compound  symmetry  case  method  remark  mean atomic volume [Å3/atom]  measured
SnHf$_2$  Fmmm  -  r²SCAN  -  21.7  -
BaAl2  Fd-3m  -  GGA-PBEsol  -  24.6  -
Pb$_3$Mg$_2$S$_3$Se$_2$  R$\bar{3}$m  -  GGA-PBEsol  -  23.5  -
AuRb$_2$Br  R$\bar{3}$m  -  GAM  -  44.8  -
CuAgNiCo  Pmm2  -  MS-B86bl  -  12.7  -
Al$_2$Ca$_2$Se$_5$  P$\bar{3}$m1  -  rVV10  -  26.5  -
NiIr$_4$Si$_2$  R$\bar{3}$m  ε$_{biax}$ = +4.5% in the (0001) plane  GGA-PBEsol  -  14.2  -
Al$_3$GaN$_4$  Amm2  ε_[100] = +1%, uniaxial  r²SCAN-L  -  10.7  -
SnGe  C2/m  at p = 2 GPa  PET-OMat-S (machine-learned potential)  -  28.7  -
Al$_2$LaCaSi$_2$  C2/m  -  HSE  -  22.6  -
As$_2$Se$_3$  R$\bar{3}$m  ε$_{biax}$ = +2.4% in the (0001) plane  rev-vdW-DF2  -  23.7  unstrained As2Se3 (P21/c): volume 25.93 Å³/atom (diffraction)
ScInN2  P2/m  -  PET-OMat-S (machine-learned potential)  -  12.3  -
AgCaSb  F$\bar{4}$3m  -  r²SCAN-L  -  26.2  AgCaSb (Pnma): volume 24.75 Å³/atom (diffraction)
Sn$_2$S$_3$Te  P$\bar{3}$m1  ε$_{biax}$ = +1% in the (0001) plane  SevenNet-0+D3(BJ) (machine-learned potential)  -  24.0  -
PbHgTe$_2$  P$\bar{4}$m2  -  GGA-PBEsol  -  40.4  -
AlTiHf$_2$C$_4$  Pmmm  -  HSE  -  11.4  -
NaH2N  P-421m  -  r²SCAN+D3(BJ)  -  9.3  NaH2N (Fddd): volume 11.79 Å³/atom (diffraction)
KSr2SbO  P4/mmm  -  r²SCAN  -  27.1  -
MgO  Cmc2$_1$  -  r²SCAN  -  11.7  MgO (Fm-3m): volume 9.35 Å³/atom (300 K, diffraction)
Al2GaSb3  R3  -  HSE  -  29.2  -
3R-MoTe2  R3m  -  LDA  -  24.2  MoTe2 (P63/mmc): volume 24.96 Å³/atom (diffraction)
YCO$_3$F  P$\bar{6}$2m  -  r²SCAN-L  -  10.8  -
FeMn$_3$Sc$_2$  R$\bar{3}$m  -  HSE  doubtful  18.9  -
VMo2CrO6  R3  at 4 GPa  HSE12s  -  9.4  -